Computed values

DFT-PBEsol predicts that B1 SiC (+2% isotropic strain within the (001) plane) has a mean atomic volume of 8.4 Å3/atom. Experiment gives unstrained SiC (R3m) a volume of 10.35 Å³/atom (diffraction).

GFN1-xTB (tight binding) predicts that cobalt nickel silicide (CoNi3Si8) (C2/m, monoclinic) (+1.5% isotropic strain within the (010) plane) has a mean atomic volume of 14.7 Å3/atom.

DFT-PBE gives Sr7CaTi8O24 (Pm-3m) a mean atomic volume of 12.2 Å3/atom.

DFT-PBEsol predicts that ordered CuAl0.5Ga0.5O2 (P-3m1, trigonal) has a mean atomic volume of 10.4 Å3/atom.

PET-OMAD-S (machine-learned potential) gives Si4C (C2/m, monoclinic) a mean atomic volume of 16.1 Å3/atom.

DFT-r2SCAN predicts that ordered Sn0.0625Ge0.0625Si0.875 (P-42m, tetragonal) has a mean atomic volume of 21.0 Å3/atom.

DFT-PBE gives TiSiC2 (P3m1, trigonal) (P3m1-ordered, unlike-pair fraction 25%) a mean atomic volume of 11.8 Å3/atom.

PET-OMat-S (machine-learned potential) predicts that manganese cobalt germanide (Mn3Co3Ge2) (Amm2, orthorhombic) has a mean atomic volume of 12.0 Å3/atom.